Calculated properties

Sr3Bi2O [Cmcm] | r²SCAN+rVV10 | formation energy from the elements -1.66 eV atom⁻¹
Fe3AlSi2 [P6/mmm], (20-21) surface | r2SCAN | specific surface energy 2.01 J/m²
Tm [R-3m] | r²SCAN, with independent particles | optical constant k of the film at 365 nm 2.80 | film n at 365 nm 1.73
Hg2SiSe4 [I-42m] | r²SCAN+rVV10 | mass density 6.46 g/cm³ | energy above the lowest-energy combination of other phases 15 meV atom⁻¹ | atomization energy per atom 2.80 eV atom⁻¹
CuHg2BS4 [I-4], (100) face | r2SCAN | IP 5.09 eV
Ca2NiWO6 [Fm-3m] | r²SCAN+U | highest magnetic moment on any atom 1.70 μ_B | magnetization 0.00 T | energy by which FM order is favored over the best competing order -18 meV per magnetic atom; vs measured: Ca2NiWO6 (P21/c): ordered moment = 1.94 μB (for Ni, at 10 K, by neutron diffraction, on a powder)
Hf3Rh [I-42m] | PBEsol | formation energy from the elements -0.42 eV atom⁻¹
TiNbC2 [R-3m] | r2SCAN | phonon-limited resistivity at room temperature along the most conductive direction (r2SCAN, with any spin-orbit correction) 18.11 micro-ohm cm